C4H7BrINTe2 (Cc), under an applied pressure of 9 GPa / DD-r²SCANH / computed minimum direct band gap 2.458 eV
MgSn3N4 (Pm-3m) / PET-OMat-S (machine-learned potential) / longitudinal wave speed cL in a polycrystal 5.909 km s⁻¹ / aggregate shear-wave velocity VS 3.438 km s⁻¹ / elastic Debye temperature θD 482.6 K
Na2HCl (P4/mmm) / PET-MAD-S 1.6+D3(BJ) (machine-learned potential) / volume 19.1 Å³/atom
Ir2Co8CuNi (C2) / PET-OMat-S (machine-learned potential) (remark: without LO-TO splitting) / ω_max(Γ) 260 1/cm
SrAsH (R3m), under biaxial strain of +1.5% in the (0001) plane, other dimensions fixed / r2SCAN / directionally averaged hole effective mass (harmonic mean) 0.294 m_0 / 50th-percentile optical transition energy 4.629 eV / strain energy 2.647 meV atom⁻¹ / mean in-plane stress (negative in compression) 1.298 GPa
MoWIr6Ge8 (R3), under an applied pressure of 12 GPa / r2SCAN / cell length a 6.863 Å / c-axis length 16.89 Å / ρ 14.57 g/cm^3 / nearest-neighbor distance averaged over all atoms 2.458 Å / minimum first-shell distance around Ir 2.449 Å / d_max from Ir to its first coordination shell 2.498 Å
Ni3Cd (I4/mmm), AFM, alternating (100) planes / BEEF-vdW / magnetic moment 0.00 μB per atom
CaAl2 (R-3m) / TM (remark: doubtful: it relaxed to a cell whose proportions differ from the given one's by over 8%) / DOS within ~0.2 eV of EF 0.487 states/eV per atom / Fermi-surface average of vF 6.655 10⁵ m/s
Ca2ScBiSn2O9 (Cmmm) / r2SCAN / onset energy of strong light absorption (abs. coeff. 10/μm) 3.374 eV / reflectance R at λ = 589 nm 15.87 % / n at 589 nm 2.324 / optical extinction coefficient at a wavelength of 589 nm 0.000 / n at 193 nm 2.148 / optical extinction coefficient at a wavelength of 193 nm 0.931
Ti3Co2NiSi3 (Cm), +1.5% biaxial strain in the (001) plane / SevenNet-0 (machine-learned potential) / strain energy 3.187 meV atom⁻¹ / mean in-plane stress (negative in compression) 2.312 GPa
NbCo6Cu5 (Cmmm) / HISS (remark: doubtful: it relaxed to a cell whose proportions differ from the given one's by over 8%) / computed electronic band gap 0.00 eV
C18H4F4N4S4 (P-1) / LDA / computed minimum direct band gap 1.516 eV
2H-ScCuO2, uniaxial strain ∥ [0001]: -0.75% / r2SCAN / strain energy 0.782 meV atom⁻¹ / σ (uniaxial, tension positive) -2.433 GPa
RuBi2O6 (C2/m), +1.6% biaxial strain in the (100) plane / PBEsol+DMFT / maximum long-time d-shell magnetic moment in the paramagnetic phase 0.310 μ_B / instantaneous d-shell moment (maximum over sites) 1.686 μ_B / QP mass enhancement 1.266
ordered RuSi0.75Ge0.25 (R3), uniaxial strain ∥ [1-100]: +2.4% / MACE-MPA-0 (machine-learned potential) / volume 13.7 Å³/atom
Hg3Zn3Se4Te2 (Cm) / HSE06 / volume 28.2 Å³/atom
CoPt2AgAl4 (Pmmm) / r2SCAN / E_f -0.63 eV per atom
CuAl2-type AgIn2, uniaxial strain ∥ [110]: +0.5% / HSEsol / volume 21.6 Å³/atom; vs measured: unstrained AgIn2 (I4/mcm): volume = 22.17 Å³/atom (diffraction)
Fe2Pd9Bi (I4/mmm), ordered I4/mmm structure with 67% unlike-atom pairs / SevenNet-l3i5 (machine-learned potential) (remark: not the ground state) / volume 15.7 Å³/atom
RaMnWO6 (P312), under an applied pressure of 6 GPa / HSE06 / volume 14.1 Å³/atom
caesium silver bismuth chloride double perovskite (Fm-3m), biaxially strained by -1.5% in the (001) plane / PBEsol / directionally averaged hole effective mass (harmonic mean) 0.362 m_0 / strain energy 2.678 meV atom⁻¹ / mean in-plane stress (negative in compression) -0.917 GPa
NiIr2Se4 (C2/m), uniaxial strain ∥ [001]: -0.8% / r²SCAN+rVV10 / DOS within ~0.2 eV of EF 0.703 states/eV per atom
Au4TeSeS6 (P1) / LDA / computed electronic band gap 0.88 eV
Co2Pt2Rh3 (R3m) / GAM (remark: doubtful: it includes the strain energy of another functional's geometry) / E_f 0.05 eV per atom
SbGaO3 (Pnma), with the lattice vectors of SbInO3 / r2SCAN (remark: doubtful) / directionally averaged hole effective mass (harmonic mean) 1.652 m_0
AgHg5Cu (I4mm) / AM05 / DOS within ~0.2 eV of EF 0.311 states/eV per atom
Ge2SnTe4 (C2/m) / PET-MAD-S 1.6 (machine-learned potential) / E_f -0.05 eV per atom
LiAuH2S2 (Pm) / optB86b-vdW / directionally averaged hole effective mass (harmonic mean) 0.373 m_0
YPdAs2 (P4/nmm) / HSE06 / E_f -1.03 eV per atom
CoNi3GeSi3 (R3), biaxially strained by -3% in the (0001) plane / r²SCAN+rVV10 / DOS within ~0.2 eV of EF 0.332 states/eV per atom / strain energy 22.05 meV atom⁻¹ / mean in-plane stress (negative in compression) -10.87 GPa
CuMoO4 (C2/c) / r²SCAN+rVV10 / computed electronic band gap 0.34 eV
dimagnesium silicate (Mg2SiO4) (P-3m1), biaxially strained by -0.8% in the (0001) plane / PET-MAD-S 1.6 (machine-learned potential) / volume 10.3 Å³/atom; vs measured: unstrained Mg2SiO4 (Pnma): volume = 10.36 Å³/atom (295 K, diffraction)